With PBEsol, we obtain for bismuth gallium indium oxide (Bi₂GaInO₆) (P6̄m2) a volumetric mass density of 8.082 g/cc, a mean nearest-neighbor separation of 2.092 Å, an a-axis length of 3.675 Å, a unit-cell edge length c of 12.27 Å and an average distance from the In site to its 2 nearest neighbors of 2.121 Å.
Calculations on H₄MgO₂Cl₂ (C2/m) with PBE yield a volumetric mass density of 1.785 g/cc, a mean nearest-neighbor separation of 1.373 Å, an a-axis length of 7.996 Å, a b of 8.491 Å, a unit-cell edge length c of 3.723 Å and an angle β between the conventional lattice vectors a and c of 105.0 deg. Measurements on H4MgO2Cl2 (C2/m) find a = 7.389, b = 8.55, c = 3.649 Å (powder, on the paper's own axes).
Calculations on the Au-Sn compound AuSn₃ (P4/mmm) with PBEsol yield a volumetric mass density of 9.033 g/cc, a mean nearest-neighbor separation of 2.787 Å, an a-axis length of 2.954 Å, a unit-cell edge length c of 11.65 Å and an average first-shell bond length around the Sn site of 2.934 Å.
With PBEsol, we obtain for Al3P2As (P3m1) a volumetric mass density of 2.836 g/cc, a mean nearest-neighbor separation of 2.382 Å, an a-axis length of 3.918 Å, a unit-cell edge length c of 9.596 Å and an average distance from the Al site to its 4 nearest neighbors of 2.399 Å.
With PBE, we obtain for sphalerite-type CdSe (+1.5% strain applied along the [001] axis) a volumetric mass density of 5.315 g/cc, a mean nearest-neighbor separation of 2.688 Å, a distance from cadmium to the closest atom in its first coordination shell of 2.688 Å, a longest Cd–neighbour distance in the first coordination sphere of 2.688 Å and an average transverse strain of -0.611 %. In the lab, unstrained CdSe (zinc blende, F-43m) shows a density of 5.66 g/cm³.
With PBEsol, we obtain for ordered GaSb₀.₅As₀.₅ (C2/m) a volumetric mass density of 5.402 g/cc, a mean nearest-neighbor separation of 2.503 Å, an a-axis length of 13.94 Å, a b of 4.171 Å, a unit-cell edge length c of 7.218 Å and an angle β between the conventional lattice vectors a and c of 100.0 deg.
With PBE, we obtain for Zr2CrB2 (P4/mbm) (spins alternating (100) planes) a volumetric mass density of 6.481 g/cc and a mean nearest-neighbor separation of 2.243 Å.
Calculations on ScTaInC (P-3m1) (P3m1 order with 0% unlike pairs) with PBEsol yield a volumetric mass density of 8.871 g/cc and a mean nearest-neighbor separation of 2.419 Å.